Formula & Space group & System & Method & Remark & Result & experiment \\
\hline
Ga5AlSb6 & P3m1 & under 1.5 GPa & r²SCAN & - & theoretical lowest direct band-gap energy E_dir 0.654 eV & - \\
Mn2TiVO6 & P-1 & - & PBE+U & - & cell volume per atom 11 Å³ per atom & - \\
Sc3InN4 & C2/m & biaxially strained by -1.5% in the (001) plane & revPBE & - & theoretical VBM–CBM gap 1.0 eV & - \\
PbGeI4 & C2/m & - & GW (G0W0@PBE) & - & theoretical VBM–CBM gap 1.6 eV & - \\
Ga3P2N & Cmc21 & - & LDA & - & CBM effective mass 0.35 mₑ & - \\
SnSiC2 & R3m & - & PET-OMAD-S (machine-learned potential) & without LO-TO splitting & maximum zone-center phonon frequency (no LO-TO splitting) 938 1/cm & - \\
BaSi2 & P6/mmm & under 1.5 GPa & RPBE & - & cell volume per atom 26 Å³ per atom & BaSi2 (P6/mmm) at ambient pressure: volume 26.87 Å³/atom (diffraction) \\
InGaAl2N4 & Cm & - & HSE06 & - & theoretical lowest direct band-gap energy E_dir 2.959 eV & - \\
Pb2Hg6SeSTe6 & R3m & - & PBE & - & theoretical lowest direct band-gap energy E_dir 0.611 eV & - \\
RuCo3Si4 & R3 & - & LDA & - & total magnetic moment per atom 0.0 μB per atom & - \\
MnBiTe3 & C2/m & +1.5% shear, axes [001] and [010] & LDA & - & total magnetic moment per atom 0.0 μB per atom & - \\
In2B3N3P2 & Cm & - & r²SCAN & - & ΔHf -0.2 eV atom⁻¹ & - \\
cubic elpasolite Cs2LiLaBr6 & - & - & PBE0@PBE & - & theoretical lowest direct band-gap energy E_dir 6.354 eV & - \\
SrCaO2 & R-3m & under uniaxial strain of -2.4% in the [0001] direction & PBE & - & average strain perpendicular to the loading direction 0.584 % & - \\
CsPbBrCl2 perovskite & P4/mmm & under uniaxial strain of +1.5% in the [001] direction & PBEsol & - & cell volume per atom 38 Å³ per atom & - \\
ScTeCl & - & 2D slab, +2% uniaxial strain along the shortest lattice vector & r²SCAN & doubtful & cell length b 6.113 Å & - \\
GaSb & R-3m & at 2 GPa & HSE06 & - & theoretical VBM–CBM gap 0.6 eV & GaSb (F-43m) at ambient pressure: band gap 0.68 eV (300 K) \\
CoPdSi2 & P21 & - & PET-OMat-S (machine-learned potential) & - & cell volume per atom 13 Å³ per atom & - \\
IrTe2 & P-3m1 & +3% biaxial strain in the (0001) plane, other dimensions held & PBE+D3(BJ) & - & average nearest-neighbour interatomic distance 2.687 Å; minimum distance from Te to its nearest neighbors 2.687 Å; d_max from Te to its first coordination shell 2.687 Å & - \\
TiMnGa2 & Cmmm & biaxially strained by +0.75% in the (001) plane & PBEsol & - & a-axis lattice constant 5.400 Å; cell length b 10.90 Å; unit-cell edge length c 3.849 Å; mass density 7.106 g/cc; average nearest-neighbour interatomic distance 2.648 Å; minimum distance from Ga to its nearest neighbors 2.630 Å & - \\
NaLiTa2S6 & R3 & - & PBE & doubtful & CBM effective mass 0.49 mₑ & - \\
PbRu3O8 & Cmmm & - & LDA (VWN) & - & DOS within ~0.4 eV of EF 0.610 states/eV per atom & - \\
GaScO3 & R3m & at the lattice parameters of GaAlO3 & PBEsol & - & average nearest-neighbour interatomic distance 1.888 Å; average nearest-neighbor distance at the 5-coordinate Sc site 1.912 Å & - \\
orthorhombic Fe3B & Pnma & - & SevenNet-0 (machine-learned potential) & - & cell volume per atom 10 Å³ per atom & - \\